Pb2ZrNbO6 (space group R3m); LAK (remark: doubtful: it includes the strain energy of another functional's geometry); energy per atom referenced to the P4/mmm structure -11.77 meV per atom
Mg4Ni3 (space group C2/m), ε_biax = -4.5% in the (001) plane; PBEsol; V/N 15.4 Å³ per atom
Sr2MnCoO6 (space group P4/mmm), -1% uniaxial strain along [110]; PBEsol; length of lattice vector a 5.368 Å; length of lattice vector c 3.737 Å; crystal density 5.939 g cm⁻³; mean nearest-neighbor separation 2.031 Å; minimum first-shell distance around Co 1.868 Å; maximum distance from Co to its first-shell neighbors 1.929 Å
ordered In0.5Ga0.5Sb (space group Ima2); PBEsol; relative energy E_rel (reference: R3m ordering) -3.048 meV per atom
CsCdBr3 (cesium cadmium tribromide) (space group Pm-3m), in the unit cell of CsPbBr3; LDA; polycrystalline longitudinal sound velocity 2.355 km s⁻¹; speed of sound (shear waves, polycrystal) 1.422 km s⁻¹; elastic-constant Debye temperature TD 139.0 K
VAu4 (space group I4/m), ε_biax = -2.4% in the (110) plane; LDA; magnetization M 0.34 μB/atom [observed: unstrained VAu4 (I4/m): saturation moment per atom = 0.2 μB (approximate, one of several experimental values)]
Bi2O2Se (bismuth oxyselenide) (space group I4/mmm); SevenNet-0 (machine-learned potential); V/N 19.1 Å³ per atom [observed: volume = 18.49 Å³/atom (diffraction)]
orthorhombic Sb2Se3 (space group Pnma), +2% biaxial strain in the (100) plane; r2SCAN+D3(BJ); V/N 28.2 Å³ per atom [observed: unstrained Sb2Se3 (Pnma): volume = 27.09 Å³/atom (diffraction)]
HgTi3 (space group Pm-3m); LDA; lowest optical phonon frequency at Γ (imaginary shown as negative) 145.9 cm⁻¹
Cu7Co (space group Pmmm); EAM (force field); lowest optical phonon frequency at Γ (imaginary shown as negative) 54.31 cm⁻¹
V4AlC3 MAX phase (space group P63/mmc); PBE; V/N 10.6 Å³ per atom
ordered RuGe0.25Si0.75 (space group R3), ε_biax = +0.5% in the (0001) plane; PET-OMat-S (machine-learned potential); E_strain 0.816 meV per atom; mean in-plane stress σ∥ (positive = tensile) 1.898 GPa